Cs2InCrBr6 (Fm-3m) by r2SCAN+SOC (remark: not the ground state) → largest spin moment on one atom 3.095 μB, largest orbital moment on one atom, in size 0.012 μB
Cu₄MgZr (F-43m, no. 216) by PET-OMAD-S (machine-learned potential) → longitudinal speed of sound in a polycrystal 5.167 km/s, transverse speed of sound in a polycrystal 2.808 km/s, elastic Debye temperature 386.2 K
GeSSeSn (Pm, no. 6), strained +1.5% in shear between [100] and [001] by HLE16 → hole mass (harmonic mean over directions) 0.834 m_e
GaPd₂SbTi₂ (Ama2, no. 40), pressurized to 5 GPa by HSE06 hybrid DFT → calculated smallest direct gap 0.929 eV
Cd₄Hg₂S₂SeTe₃ (Cm, no. 8), cell parameters taken from Hg₂Zn₄S₂Te₃Se by HSE06 hybrid DFT (remark: doubtful: a control may not isolate what it is meant to, or may not be quite as described) → calculated smallest direct gap 0.465 eV
O₆Pb₂SbY (Fm-3m, no. 225), cell parameters taken from Ba₂YSbO₆ by DD-RSH-CAM → calculated band gap 4.29 eV
6H-SZn (P6₃mc, no. 186) by DFT-LDA → mean electron effective mass 0.16 m_e; vs experimental value: SZn (phase not stated): electron mass = 0.28 m_e (at Γ)
Hf3Mo2C3N2 (I4/mmm) by r2SCAN meta-GGA (remark: without LO-TO splitting) → highest zone-center phonon frequency 669 cm-1
Ge₂Rh₂U (Fmmm, no. 69) by DFT-LDA → net magnetic moment 0.00 μB/atom
Ag₂HfRh₄Si (P4/mmm, no. 123), cell parameters taken from HfRh₄Zn₂Si by rMS-RPBEl → calculated band gap 0.00 eV
Cd₂S₇Zn₅ (R3m, no. 160) by DFT-LDA → calculated band gap 1.41 eV
KTaN2 (Fd-3m) by HSE06 hybrid DFT → calculated smallest direct gap 2.367 eV, median energy of the optical transitions 5.699 eV; vs experimental value: KTaN2 (Pbca): band gap = 2.5 eV (powder, diffuse reflectance)
FeLa₂LiO₆ (R-3, no. 148), -0.75% axial strain in the [0001] direction by HSE06 hybrid DFT (remark: not the ground state) → lattice constant a 5.460 Å, lattice constant c 12.96 Å, density 6.503 g/cm³, mean distance to the nearest neighbour 1.974 Å, shortest distance from O to its first shell of neighbours 1.831 Å, longest distance from O to its first shell of neighbours 2.034 Å
YFe2O6 (P-31m) by SCAN+rVV10 → volume 10.9 Å³/atom
C10H8BrNO2S (P-1) by HISS → calculated smallest direct gap 5.101 eV
In₂O₃ (C2/m, no. 12) by MACE-MPA-0 (machine-learned potential) → volume 12.7 Å³/atom; vs experimental value: In2O3 (R-3c): volume = 12.61 Å³/atom (diffraction)